Computed values

Task: estimate the r²SCAN result for BaCu9Sn4 [I4/mcm].
Answer: enthalpy of formation -0.15 eV/atom

Q: What does the study of a defect (r2SCAN, against HSE06's band edges) give for a Na interstitial defect (Na_i) in Y3Si6N11 [P4bm]?
A: The defect formation energy at mid-gap under the most favorable growth conditions is -0.19 eV and the interstitial formation energy at mid-gap (elemental reference) is -0.44 eV.

Task: estimate the r2SCAN+U+rVV10 result for the (001) facet of LiNiO2 [C2/m] (remark: may be polar).
Answer: surface energy σ 1.87 J m⁻²

Task: estimate the r²SCAN result for a H interstitial defect (H_i) in Zr2AlC MAX phase [P6_3/mmc].
Answer: H–host binding energy for a single guest atom 0.50 eV, relaxation volume of one H interstitial 0.9 Å^3 and total magnetic moment of the cell with one extra H atom relative to the pristine cell 0.00 μB

Task: estimate the HSE result for Rb2Sr(SeO3)2 [R-3m].
Answer: calculated minimum direct band gap 5.77 eV and calculated band gap including spin-orbit coupling 5.70 eV

Q: What does r²SCAN give for LaFe2AsN [Cmcm]?
A: The K_0 is 123 GPa.

Task: estimate the HSE result for K2Zn2O3 [P2_1/c].
Answer: calculated energy band gap 3.15 eV

Q: What does r²SCAN give for Y4ZrN5 [I4/m]?
A: The enthalpy of formation is -1.97 eV/atom.

Task: estimate the HSE result for InGaSeS2 [Cmc2_1].
Answer: cell volume per atom 25.6 Å³ per atom

Task: estimate the r²SCAN result for the (111) facet of Na23Ba6Ag [Fm-3m].
Answer: surface energy σ 0.26 J m⁻²

Task: estimate the r2SCANh result for Y17Ir6SbO36 [P1].
Answer: magnetic moment 0.00 μ_B/atom

Q: What does r²SCAN give for LiSmCu2P2 [P-3m1]?
A: The cell volume per atom is 15.3 Å³ per atom.

Q: What does r2SCAN+rVV10 give for half-Heusler TiPtGe [F-43m]?
A: The calculated density is 10.05 g/cm^3, the signed distance to the hull of all other phases (positive above) is -211 meV per atom and the atomization energy per atom is 5.99 eV/atom.

Q: What does r²SCAN give for FeCo6Ge3 [P21/m]?
A: The cell volume per atom is 11.7 Å³ per atom.

Q: What does r²SCAN give for a neutral Cu vacancy in Cu3AsS4 [P-43m] (Cu-rich)?
A: The formation enthalpy is 0.75 eV.

In the lab, Ca3Al2O6 (Pm-3m) shows a volume of 13.43 Å³/atom (diffraction).
Q: What does r²SCAN give for Ca3Al2O6 [P1]?
A: The cell volume per atom is 15.0 Å³ per atom.